Benchmark for C5H6N10O (P-1)

Volume: calculated: r2SCAN+rVV10 9.11 Å³/atom | experiment: 9.53 Å³/atom (170 K, diffraction)